First-principles data

At the DFT-PBE level, BaSrHf2O6 [R3m] (same cell size and shape as BaSrTi2O6) shows a conduction-band effective mass of 0.44 m_e.
According to PET-OMat-S (machine-learned potential), Ba2Pd4PAs3 [P4mm] has a ΔHf of -0.76 eV per atom.
According to PET-OMat-S (machine-learned potential), an atomically thin sheet of Nb4S3O5 (remark: without LO-TO splitting) has a top zone-centre optical mode of 635 cm^-1.
At the DFT (LDA) level, SbBN2 [C2/m] (remark: doubtful: it includes the strain energy of another functional's geometry) shows a ΔHf of -0.20 eV per atom.
According to HSE06@PBE, GaB2N3 [Imm2] has a calculated bandgap of 4.19 eV.
At the PBEsol+D3 level, half-Heusler LiZnAs shows a lowest zone-centre optic mode frequency (negative when imaginary) of 197.6 cm^-1.
At the SCAN level, Ga2AlP2As [P3m1] shows a ΔHf of -0.50 eV per atom.
At the DFT-r2SCAN level, orthorhombic LaTaO4 (+3% [100]/[010] shear strain) shows a calculated direct gap Eg,dir of 3.939 eV.
At the DFT-PBEsol level, Ag5FBr4 [I4/mmm] shows a volume per atom of 22.6 A^3/atom.
According to DFT-PBEsol, SnSi5C6 [Pm] (ε_biax = -0.75% in the (001) plane) has an a of 5.442 Å, a b-axis lattice constant of 3.138 Å, a length of lattice vector c of 7.767 Å, a density ρ of 4.147 g cm⁻³, a mean nearest-neighbour distance of 1.893 Å and a minimum first-shell distance around C of 1.828 Å.
According to DFT-PBEsol, W2MoSi6 [C2/m] (ε_biax = -0.75% in the (001) plane) has an a of 8.392 Å, a b-axis lattice constant of 3.181 Å, a length of lattice vector c of 9.629 Å, a density ρ of 8.814 g cm⁻³, a mean nearest-neighbour distance of 2.579 Å and a minimum first-shell distance around Mo of 2.591 Å.
According to PET-OMat-S (machine-learned potential), NiO [R-3m] (-2% uniaxial strain along [11-20]) has a total energy per atom referenced to zero strain of 2.729 meV atom⁻¹ and an axial stress under uniaxial loading (tensile positive) of -4.691 GPa.
At the PET-OMAD-S (machine-learned potential) level, In3P2As [I-4m2] shows a shear modulus (VRH average) of 29.12 GPa, a Hill Young's modulus EH of 75.44 GPa, an elastic stiffness coefficient c11 of 107.6 GPa, an elastic stiffness coefficient c12 of 28.43 GPa, an elastic stiffness coefficient c13 of 48.88 GPa and an elastic stiffness coefficient c33 of 85.25 GPa.
According to HSE06@PBE, an atomically thin sheet of ordered Mo0.5W0.5Te2 (-1.5% in-plane biaxial strain) has an E_vac − E_CBM of 3.20 eV.
According to HSE06@PBE, GaAl4P5 [Imm2] (at 1.5 GPa) has a calculated bandgap of 2.25 eV.
According to DFT-PBE, ordered Ta0.5Nb0.5C [P-6m2] (+1% [11-20] uniaxial strain) has an electronic density of states near the Fermi level (within about 0.2 eV) of 0.447 states/eV per atom, an average vF of 5.933 10⁵ m/s and an axial stress under uniaxial loading (tensile positive) of -0.158 GPa.
According to PET-OMAD-S (machine-learned potential), diamond (C) (remark: without LO-TO splitting) has a top zone-centre optical mode of 1272 cm^-1. In the lab, C (Fd-3m) shows a highest zone-centre phonon of 1332.3 cm⁻¹ (diamond, Raman).
At the DFT-PBEsol level, H12CrAs4Cl2I [C2/m] shows a ΔHf of -0.12 eV per atom.
At the MACE-MPA-0 (machine-learned potential) level, Sn7Ge3Si2 [P3m1] shows a volume per atom of 29.7 A^3/atom.
According to AM05, pyrophanite (MnTiO3) [R-3] (-4.5% biaxial strain in the (0001) plane, other dimensions held) has a highest spin moment of any atom of 4.028 μB. In the lab, unstrained MnTiO3 (R-3) shows an ordered moment of 4.6 μB (for Mn, neutron diffraction).
At the DFT-PBEsol level, Hf2ZrTiO8 [Pm] (+3% biaxial strain in the (001) plane, other dimensions held) shows a calculated bandgap of 2.92 eV.
According to DFT-PBE, an atomically thin sheet of Pt3S3Te2Se (+1% in-plane biaxial strain) (remark: doubtful) has an E_vac − E_CBM of 3.87 eV.
According to DFT-PBEsol, diamond-cubic Ge [Fd-3m] has a volume per atom of 23.5 A^3/atom. In experiments on it, the volume is 22.63 Å³/atom (298 K, diffraction).
According to DFT-r2SCAN, Co3NiSi4 [R3] (ε_biax = +1.5% in the (0001) plane) has an electronic density of states near the Fermi level (within about 0.2 eV) of 0.389 states/eV per atom.
At the DFT-r2SCAN level, Hf4C3N [Pm-3m] shows a ν (Hill average) of 0.187, a longitudinal sound speed in the polycrystalline material of 6.467 km/s, a transverse sound velocity vt of the polycrystalline aggregate of 4.013 km/s and a Debye temperature from elastic constants of 572.3 K.
According to DFT-PBE, Ba2Hf2O5S [I4/mmm] (-1.5% [110] uniaxial strain) has a harmonic mean of the directional hole effective masses of 0.504 m_e, a total energy per atom referenced to zero strain of 2.935 meV atom⁻¹ and an axial stress under uniaxial loading (tensile positive) of -3.764 GPa.
At the rev-vdW-DF2 level, ZrHf3S4Se4 [P3m1] shows a ΔHf of -1.53 eV per atom.
At the DFT-PBE level, Al2O3 [R3m] shows a conduction-band effective mass of 0.35 m_e.
According to DFT-PBEsol, TlGeN2 [P63/mmc] has a density ρ of 7.759 g cm⁻³, a mean nearest-neighbour distance of 1.908 Å, an a of 3.576 Å, a length of lattice vector c of 11.79 Å and an average Tl-site bond length (6 nearest neighbors) of 2.387 Å.
At the PET-MAD-S 1.6 (machine-learned potential) level, KCuTiN2 [P-4m2] (remark: without LO-TO splitting) shows a top zone-centre optical mode of 532 cm^-1.
At the DFT (LDA) level, GeSb2Te4 [R-3m] (-1.5% [1-100] uniaxial strain) shows an electronic density of states near the Fermi level (within about 0.2 eV) of 0.334 states/eV per atom, a total energy per atom referenced to zero strain of 0.912 meV atom⁻¹ and an axial stress under uniaxial loading (tensile positive) of -0.665 GPa.
According to DFT-PBE, Zn4SSe2Te [Ama2] has a volume per atom of 24.1 A^3/atom.